GGA-PBEsol run on Ca2InN (Cmcm) finished: clean-limit coherence length = 199 nm, λ_ep⟨(ħω)²⟩ = 125 meV², superconducting gap anisotropy on the Fermi surface = 112 %, London magnetic penetration depth of the defect-free crystal = 89 nm, electron-phonon-coupling-weighted log-average phonon energy = 6.8 meV
r2SCAN meta-GGA run on SrAg4Cd (P-6m2) finished: root-mean-square Fermi speed ⟨v_F²⟩^(1/2) = 8.94 10⁵ m/s
r2SCAN, of the electrons alone, at long wavelengths run on Ba2SmTaO6 (I4/m) finished: n = 2.076, optical anisotropy Δn = 0.022
PBEsol, Reuss's bound at 300 K run on NbBeSi (P6_3/mmc) finished: B_R (300 K, PBEsol) = 172 GPa
GGA-PBEsol run on CuScSe2 (P3m1) finished: highest longitudinal piezoelectric stress constant = 0.39 C m⁻², highest longitudinal piezoelectric charge constant = 4.4 pC/N, largest g_33 over all crystal orientations = 20.9 mV m/N, maximum shear-mode piezoelectric charge coefficient = 8.1 pC/N, piezoelectric d coefficient for hydrostatic loading = 2.5 pC/N, max. k_t² = 0.6 %
r2SCAN+rVV10 run on ZrOI2 (Immm) finished: calculated density = 5.07 g/cm^3, energy above the convex hull of competing phases = 170 meV per atom, E_coh per atom = 4.85 eV/atom
r2SCAN+D4, averaged at 300 K run on rhombohedral CuI (R-3m) finished: mean hole effective mass m_h* = 1.43 m0; vs experiment: CuI (γ, F-43m): hole mass 1.4 m_e
HSE06 hybrid DFT run on TaHS2 (P6_3/mmc) finished: theoretical band gap = 2.70 eV
r2SCAN meta-GGA run on Li2SrGeO4 (Pmn21) finished: calculated density = 4.07 g/cm^3, E_coh per atom = 4.94 eV/atom
r2SCAN+rVV10 run on BaZn2P2 (I4/mmm) finished: average volume per atom = 20.9 Å³ per atom; vs experiment: volume 21.37 Å³/atom (diffraction)
anisotropic Eliashberg theory in PBEsol run on CsCl-type MgAg finished: T_c (aniso. Eliashberg) = 0.0 K
DD-RSH-CAM with spin-orbit coupling run on omeiite (OsAs2) (Pnnm) finished: theoretical band gap = 1.09 eV; vs experiment: band gap 0.9 eV (C18)